PBE+D3(BJ) run on HfZrS2Se2 in P3m1, #156, under biaxial strain of +2.4% in the (0001) plane finished: mean atomic volume = 23.8 A^3/atom
GGA-PBE run on InNbO4 in Pban finished: mean atomic volume = 11.8 A^3/atom; vs expt.: InNbO4 (P2/c): volume 11.96 Å³/atom (diffraction)
r²SCAN run on TiMoN2 in P-6m2, #187 finished: mean atomic volume = 9.9 A^3/atom
GGA-PBEsol run on B2 AuZn in Pm-3m, at 15 GPa finished: mean atomic volume = 14.1 A^3/atom; vs expt.: AuZn (Pm-3m) at ambient pressure: volume 15.58 Å³/atom (diffraction)
LDA run on InSc3O6 in Cm, #8 finished: mean atomic volume = 11.9 A^3/atom
r²SCAN run on Nb, under biaxial strain of +1% in the (001) plane finished: mean atomic volume = 18.2 A^3/atom; vs expt.: unstrained Nb (Im-3m): volume 18.56 Å³/atom (diffraction)
r²SCAN run on W2MoSi6 in C222, #21 finished: mean atomic volume = 13.4 A^3/atom
GGA-PBE run on WLi in Pmma, #51 finished: mean atomic volume = 16.1 A^3/atom
GGA-PBE run on PbCd4Se5 in Imm2, #44, under biaxial strain of +1.5% in the (010) plane finished: mean atomic volume = 32.2 A^3/atom
GGA-PBEsol run on Nb2Ta2CN3 in Cmmm, #65 finished: mean atomic volume = 10.7 A^3/atom
GGA-PBEsol run on ZrSiO4 in P2 finished: mean atomic volume = 18.9 A^3/atom; vs expt.: ZrSiO4 (I41/amd): volume 10.86 Å³/atom (diffraction)
rigid-ion Morse (force field) run on Ba2TiSnO6 in P4/mmm, #123, under biaxial strain of -1.2% in the (001) plane finished: mean atomic volume = 13.3 A^3/atom
LDA run on Ba2TiNbO6 in P4/mmm, #123 finished: mean atomic volume = 12.8 A^3/atom
GGA-PBEsol run on RbCs4I3Br2 in P4/mmm, #123 finished: mean atomic volume = 41.9 A^3/atom
r²SCAN run on Cs3Bi in Fm-3m finished: mean atomic volume = 51.5 A^3/atom
PET-OMat-S (machine-learned potential) run on cubic perovskite KMnF3 in Pm-3m finished: mean atomic volume = 15.5 A^3/atom; vs expt.: volume 14.70 Å³/atom (298 K, diffraction)
GFN1-xTB (tight binding) run on TaSi7C8 in P3m1, #156 finished: mean atomic volume = 11.6 A^3/atom
rigid-ion Morse (force field) run on BaSr2Ge3O9 in P4/mmm, +4.5% biaxial strain in the (110) plane finished: mean atomic volume = 12.3 A^3/atom
EAM (force field) run on Ni3Fe in R-3m, #166 finished: mean atomic volume = 11.1 A^3/atom; vs expt.: Ni3Fe (Pm-3m): volume 11.14 Å³/atom (diffraction)
PBE+D3 run on beta-InSe finished: mean atomic volume = 29.8 A^3/atom
PET-OMat-S (machine-learned potential) run on Na2MgSn in P63/mmc, #194, under biaxial strain of +3% in the (0001) plane finished: mean atomic volume = 29.5 A^3/atom; vs expt.: unstrained Na2MgSn (P63/mmc): volume 27.85 Å³/atom (293 K, diffraction)
GGA-PBEsol run on cubic perovskite PbHfO3, p = 4 GPa, initial space group Pmmm finished: mean atomic volume = 13.6 A^3/atom; vs expt.: PbHfO3 (Pbam) at ambient pressure: volume 13.97 Å³/atom (diffraction)
GGA-PBEsol run on Ga2NP in Pmn21 finished: mean atomic volume = 15.3 A^3/atom
SevenNet-l3i5 (machine-learned potential) run on Sc2GaN3 in P-3m1 finished: mean atomic volume = 10.9 A^3/atom
PET-OMat-S (machine-learned potential) run on HfVO4 in Pc, #7, under biaxial strain of -1% in the (001) plane finished: mean atomic volume = 10.8 A^3/atom
PBE+U run on Gd2Ir5B4 in Pbam finished: mean atomic volume = 13.5 A^3/atom
MACE-MPA-0+D3(BJ) (machine-learned potential) run on CuGaCl4 in C2/m, #12 finished: mean atomic volume = 22.4 A^3/atom; vs expt.: CuGaCl4 (P-42c): volume 24.90 Å³/atom (288 K, diffraction)
MACE-MPA-0+D3(BJ) (machine-learned potential) run on As2Te2S in R3m finished: mean atomic volume = 24.4 A^3/atom
GGA-PBEsol run on Sr2LaTaN4 in C2/m, #12 finished: mean atomic volume = 15.5 A^3/atom
GGA-PBE run on CuBiS2 in I-42d, #122 finished: mean atomic volume = 24.9 A^3/atom; vs expt.: CuBiS2 (Pnma): volume 21.85 Å³/atom (diffraction)
PET-MAD-S 1.6 (machine-learned potential) run on Au3CuSi4 in P2/m finished: mean atomic volume = 16.8 A^3/atom
PET-OMAD-S (machine-learned potential) run on Ti4W3IrSi8 in Pm, #6 finished: mean atomic volume = 14.0 A^3/atom